Calculated properties

compound	symmetry	case	method	remark	result	measured
cubic MgNi7	Fm-3m, no. 225	-	DFT (r2SCAN)	-	volume per atom 11.0 Å³ per atom	-
triclinic lithium orthogermanate (Li4GeO4)	P-1, no. 2	-	DFT (r2SCAN)	-	ΔH_f -2.05 eV/atom	-
monoclinic CoNbI6	Pc, no. 7	double counting: following, kelvin: 600	PBEsol+DMFT at 600 K, paramagnetic	-	E_g (DMFT, paramagnetic) 0.7 eV; max. long-lived local moment m_z (DMFT, PM phase) 2.0 Bohr magnetons; maximum root-mean-square z component of the instantaneous local moment in DMFT 2.00 Bohr magnetons	-
tetragonal Ho5In3	I4/mcm, no. 140	-	DFT (r2SCAN)	-	crystallographic density D_x 8.57 g/cc; E_hull (compound itself excluded from the hull) 29 meV per atom; D(E_F) 0.58 per eV per atom	-
tetragonal MnCuH2	P4/mmm, no. 123	-	DFT (r2SCAN)	-	largest atomic magnetic moment 3.52 Bohr magnetons; μ_0M_s 0.00 T; abs(P(E_F)) 0.0 %; magnetic energy difference ΔE = E_other − E_FM (lowest-energy other order) -85.1 meV per magnetic atom	-
orthorhombic Na2MnF4	Pbam, no. 55	-	DFT (r2SCAN)	the magnetic order is undecided	largest atomic magnetic moment 4.19 Bohr magnetons; μ_0M_s 0.00 T; magnetic energy difference ΔE = E_other − E_FM (lowest-energy other order) 0.0 meV per magnetic atom	-
defect chalcopyrite zinc thiogallate	-	-	DFT (r2SCAN)	-	crystallographic density D_x 3.77 g/cc; E_hull (compound itself excluded from the hull) -30 meV per atom; E_coh 3.60 eV/atom	density = 3.8 g/cm³ (defect chalcopyrite, structure assignment uncertain)
monoclinic AuVO4	C2/c, no. 15	-	DFT (r2SCAN)	-	shear modulus μ 45 GPa; tensile modulus 114 GPa	-
monoclinic potassium bisulfate (KHSO4)	P21/m, no. 11	-	r2SCAN+rVV10	-	net magnetic moment μ 0.00 μB per atom	-
orthorhombic SrBiO2I	Cmcm, no. 63	-	r2SCAN+rVV10	-	volume per atom 22.8 Å³ per atom	volume = 22.80 Å³/atom (diffraction)
monoclinic CuICl	Cm, no. 8	-	r2SCAN+rVV10	-	largest atomic magnetic moment 0.39 Bohr magnetons; μ_0M_s 0.00 T; magnetic energy difference ΔE = E_other − E_FM (lowest-energy other order) -43 meV per magnetic atom	-
CdNi3O6	R3	-	DFT (PBE)	-	ΔH_f -0.76 eV/atom	-